compound	symmetry	case	experimental value	method	remark	result
Al₉WNbHf	Fmm2	-	-	PET-OMAD-S (machine-learned potential)	without LO-TO splitting	maximum zone-center phonon frequency (no LO-TO splitting) 370 1/cm
InPd₃	Immm	-	-	AM05	-	density of states within about 0.4 eV of the Fermi energy 0.587 states/eV per atom
TaZrMn4	F-43m	-	-	DFT (r2SCAN)	doubtful	polycrystalline P-wave velocity 5.598 km/s; shear sound speed (polycrystalline) 3.077 km/s; Debye temperature from elastic constants 422.0 K
AuRhHf₄	P4/mmm	-	-	DFT (PBEsol)	-	density of states within about 0.4 eV of the Fermi energy 0.614 states/eV per atom
Pt5Ag3	R-3m	on the lattice of Pt5Pd3	-	r2SCAN+D3(BJ)	-	density of states within about 0.2 eV of the Fermi energy 0.624 states/eV per atom
Al₃Ga₂As₄N	R3m	-	-	DFT (PBEsol)	-	volume 20.1 Å3/atom
low-pressure Mg₃BN₃	-	+0.8% biaxial strain in the (10-10) plane	unstrained Mg3BN3 (P63/mmc): volume 12.46 Å³/atom (diffraction)	PET-OMat-S (machine-learned potential)	-	volume 12.8 Å3/atom
VMgSi	P4/nmm	at 4 GPa	-	SCAN	-	density of states within about 0.2 eV of the Fermi energy 0.499 states/eV per atom
AlCu₂Mn Heusler alloy	Fm-3m	-	-	DFT-LDA	-	lowest optical phonon frequency at Γ (imaginary shown as negative) 161.3 1/cm
Cd2Br3Cl3	C2	at 1 GPa	-	hybrid DFT (HSE06)	-	calculated lowest direct band-gap energy E_dir 3.805 eV
In₂Li₂STe₃	C2	-	-	r2SCAN+D3(BJ)-ATM	-	volume 29.8 Å3/atom
RuV₅	Cmmm	-	-	DFT (PBEsol)	-	formation enthalpy -0.23 eV per atom
SnCuYS₃	Ama2	-	-	PET-OMat-S (machine-learned potential)	-	bulk modulus K 37 GPa
Lu₂Ba₃O₆	I4/mmm	-	-	hybrid DFT (HSE06)	-	calculated energy band gap 3.89 eV
Cd₂Be₂SeTe₃	Fmm2	-	-	GW (G0W0@HSE06)	-	calculated energy band gap 2.54 eV
GaIn₃Se₂S₂	R3m	at 4.5 GPa	-	HSE06+D3(BJ)	-	volume 23.2 Å3/atom
In₂Ba₃As₂P₂	C2	-	-	DFT (PBEsol)	doubtful	static εr 22.0
BeO	P4₂/mnm	-	density 2.69 g/cm³ (β, tetragonal, theoretical density, high-temperature phase), a = 4.75, c = 2.74 Å (β)	DFT (r2SCAN)	-	density 2.908 g/cm^3; average nearest-neighbour interatomic distance 1.614 Å; unit-cell parameter a 4.612 Å; unit-cell edge length c 2.686 Å; minimum Be–neighbor distance d_min 1.614 Å
MoWN	C2/m	-	-	r2SCAN+SOC	-	formation enthalpy -0.21 eV per atom
ilmenite-type ZnGeO₃	-	-	-	DFT (PBEsol)	-	static εr 15.2
GaMn₂Si	P4/mmm	on the lattice of Mn2AlSi	-	hybrid DFT (HSE06)	-	density of states within about 0.2 eV of the Fermi energy 0.412 states/eV per atom; spin polarization near EF -47.44 %
NbW₃C₄	P-6m2	-	-	HISS	-	density of states within about 0.2 eV of the Fermi energy 0.227 states/eV per atom
ScGd₃O	Pm-3m	at 6 GPa	-	DFT (PBEsol)	not the ground state	calculated energy band gap 0.00 eV
KLiGeCl6	F-43m	-	-	r2SCAN+rVV10	-	volume 24.0 Å3/atom